With RPBE, we obtain for a nanosheet of InSbTe3 a theoretical band-gap energy of 0.34 eV. With BLYP, we obtain for the (001) surface of rock-salt MgS in Fm-3m (7.8 Å film) a theoretical band-gap energy of 2.50 eV. With DFT-PBE, we obtain for a (010)-oriented ordered Ta0.5Nb0.5P surface in Cm (film thickness 8.3 Å) a theoretical band-gap energy of 0.00 eV. Calculations on WSSe in P-3m1 with PBE+D3(BJ) yield a theoretical band-gap energy of 0.73 eV. When WSSe (P3m1) is measured, the optical gap is 1.84 eV (film, 1 layer, photoluminescence band centre). With DFT-PBE, we obtain for a (11-20)-oriented SrPbCl4 surface in R-3m (film thickness 10.0 Å) a theoretical band-gap energy of 4.12 eV. With DFT (LDA), we obtain for ScYO3 in Cm a theoretical band-gap energy of 3.71 eV. In experiments on ScYO3 (phase not stated), the band gap is 5.8 eV (film, co-sputtered on Ge). With DFT-PBEsol, we obtain for a (11-20)-oriented In3NPAs surface in P3m1 (film thickness 8.0 Å) a theoretical band-gap energy of 0.60 eV. Calculations on the (0001) surface plane of quartz (SiO2) in P3221 (film thickness 9.1 Å) with HSEsol yield a theoretical band-gap energy of 5.31 eV. In the lab, bulk SiO2 (quartz, P3121) shows a band gap of 9.0 eV (approximate). With HSE03, we obtain for ordered Ba0.5Sr0.5Hf0.5Zr0.5O3 in P4/nmm a theoretical band-gap energy of 4.68 eV. With r2SCAN+rVV10, we obtain for a (0001)-oriented ScCd3 surface in P63/mmc (film thickness 9.6 Å) a theoretical band-gap energy of 0.00 eV. Calculations on a (11-20)-oriented CdGeO3 surface in R-3c (film thickness 7.9 Å) with DFT (LDA) yield a theoretical band-gap energy of 1.07 eV. Calculations on a (11-20)-oriented CdGePAs surface in R3m (film thickness 10.2 Å) with DFT-PBE (remark: doubtful: the gap is so narrow that the bands may be crossed or inverted) yield a theoretical band-gap energy of 0.13 eV. Calculations on the (010) surface of YScIn2N4 in Cm (8.3 Å film) with DFT-PBEsol (remark: doubtful: the gap is so narrow that the bands may be crossed or inverted) yield a theoretical band-gap energy of 0.08 eV. Calculations on a (11-20)-oriented Ga2AlPAs2 surface in P3m1 (film thickness 4.0 Å) with HSE06@PBE yield a theoretical band-gap energy of 2.46 eV. With PBE+D3(BJ), we obtain for a nanosheet of ordered HfS0.5Se0.5Te in Cm (1-layer) a theoretical band-gap energy of 0.00 eV. With DFT (LDA), we obtain for a nanosheet of TaZrS4 in P2/m (4L) a theoretical band-gap energy of 0.00 eV.